FeCo₂Ga (Fm3̄m) by RPA@PBEsol (remark: doubtful: it includes the strain energy of another functional's geometry) -> formation energy from the elements -0.3 eV/atom; vs experimental value: formation enthalpy -103 kJ/mol (give or take 0.027, at 298 K, by direct synthesis calorimetry)
MnIrCoSn (F4̄3m) by PBEsol -> formation energy from the elements -0.1 eV/atom
Ruddlesden–Popper Sr₃V₂O₇ by PBEsol -> density of states N(E) averaged over approximately EF ± 0.4 eV 0.302 states/eV per atom, spin polarization P close to the Fermi level 2.55 %, highest spin magnetic moment among all atomic sites 0.070 μB
Zn3In3Si2TaO14 (P321) by LDA -> theoretical band-gap energy 1.9 eV
Hf₄ZrMn₅ (P4/mmm), NSP calculation by r2SCAN (remark: doubtful: it includes the strain energy of another functional's geometry) -> energy difference ΔE with respect to the ferromagnetically initialised state 67.98 meV per Mn atom
NaP₃O₈ (C2/m) by HSE06 -> threshold energy for strong absorption (10 per micrometer) 8.597 eV, reflectance at 589 nm 4.703 %, 589 nm refractive index 1.554, extinction coefficient k at 589 nm 0.000, 193 nm refractive index 1.668, extinction coefficient k at 193 nm 0.000
TlMgSbBr₆ (P312), at 0.5 gigapascals by HSE06 -> effective mass of electrons 1.02 m_e
LaMoO₄ (I4₁/a) by r2SCAN (remark: doubtful) -> directional harmonic mean hole mass ⟨1/mh*⟩⁻¹ 2.505 m_e
HfTi₂Cu₄Si₄ (Imm2), -1% isotropic strain within the (010) plane by r2SCAN -> V/N 14 Å^3/atom
RhMgIn₃ (Pm3̄m) by PET-OMat-S (machine-learned potential) (remark: without LO-TO splitting) -> maximum zone-center phonon frequency (no LO-TO splitting) 249 cm⁻¹
Fe₃CoPdIr (P3m1) by WC -> net magnetic moment μ 1.6 μB/atom
Pb₅S₂SeTe₂ (I4mm), +2.4% (110) biaxial strain, out-of-plane dimension fixed by BLYP -> directional harmonic mean hole mass ⟨1/mh*⟩⁻¹ 0.391 m_e
Hf₆InGaN (P3m1) by WC -> density of states N(E) averaged over approximately EF ± 0.2 eV 0.961 states/eV per atom
Cd₃Hg₃Se₅Te (C2/m) by BLYP -> density of states N(E) averaged over approximately EF ± 0.4 eV 0.341 states/eV per atom
Ni3P-type Ta₃Ge, keeping the Ta₃Si lattice by PET-MAD-S 1.6 (machine-learned potential) -> Hill shear modulus 84.04 GPa, isotropic Young's modulus in the Voigt–Reuss–Hill (VRH) scheme 220.7 GPa, elastic constant C11 293.0 GPa, elastic constant C12 162.9 GPa, elastic constant C13 128.2 GPa, elastic constant C33 346.5 GPa
Ti₂Ta₅ (I4/mmm) by PET-OMAD-S (machine-learned potential) -> bulk modulus B 149 GPa
LaTlS₂ (R3̄m), keeping the LaTlSe₂ lattice by mBJ -> directional harmonic mean hole mass ⟨1/mh*⟩⁻¹ 0.615 m_e
CH4N2S (Pmc21) by r2SCAN+D3(BJ)-ATM+SOC -> V/N 11 Å^3/atom
NiAlCl₆ (C2/m), +1.5% isotropic strain within the (100) plane by HSE06 -> theoretical band-gap energy 0.9 eV
Ta2Ru7Co (P3m1) by PBEsol -> V/N 14 Å^3/atom
MgLa₂HfO₆ (R3̄) by PBEsol (remark: doubtful: two programs disagree under PBEsol) -> effective mass of electrons 2.19 m_e
MnIr₃O₈ (R3̄m), uniaxial strain ∥ [112̄0]: +2%, transverse dimensions constant by rev-vdW-DF2 -> density of states N(E) averaged over approximately EF ± 0.4 eV 0.698 states/eV per atom, spin polarization P close to the Fermi level 1.33 %, highest spin magnetic moment among all atomic sites 2.867 μB, strain energy 3.929 meV/atom, stress along the uniaxial loading direction (positive for tension) 5.909 GPa
Cd₇ZnS₆Se₂ (P3m1) by HSE06 -> formation energy from the elements -0.8 eV/atom
ZrSc₅Ru₈In₂ (P2/m) by PBEsol -> density of states N(E) averaged over approximately EF ± 0.4 eV 0.818 states/eV per atom, Hill shear modulus 72.26 GPa, isotropic Young's modulus in the Voigt–Reuss–Hill (VRH) scheme 189.9 GPa, polycrystalline Poisson's ratio ν (Hill average) 0.314, speed of sound (longitudinal, polycrystalline) 5.517 km s⁻¹, aggregate shear-wave velocity VS 2.873 km s⁻¹
CsTaCl₆ (F4̄3m) by r2SCAN -> theoretical band-gap energy 3.2 eV
YZnAl₄ (F4̄3m) by SevenNet-0 (machine-learned potential) -> formation energy from the elements -0.2 eV/atom
MgHgZnTe3 (Imm2), +3.6% shear strain between [010] and [001] by HSE06 -> theoretical minimum direct band gap 1.440 eV, directional harmonic mean hole mass ⟨1/mh*⟩⁻¹ 0.263 m_e, strain energy 2.968 meV/atom, shear component of the stress tensor 0.806 GPa
TlNiAlF₆ (P312), +3.6% (0001) biaxial strain, out-of-plane dimension fixed by RS-DDH -> net magnetic moment μ 0.2 μB/atom
Fe₃Ir₄Si (I4/mmm) by PBEsol (remark: not the ground state) -> net magnetic moment μ 1.0 μB/atom
In₄NAs₃ (P3m1), uniaxial strain ∥ [0001]: +3%, transverse dimensions constant by PBEsol -> density of states N(E) averaged over approximately EF ± 0.2 eV 0.125 states/eV per atom, strain energy 8.105 meV/atom, stress along the uniaxial loading direction (positive for tension) 3.384 GPa
CeRu₂CP (Cmcm), +0.75% isotropic strain within the (001) plane by PET-OMat-S (machine-learned potential) -> V/N 15 Å^3/atom
InAuSb (F-43m) by HSE12s -> theoretical band-gap energy 0.0 eV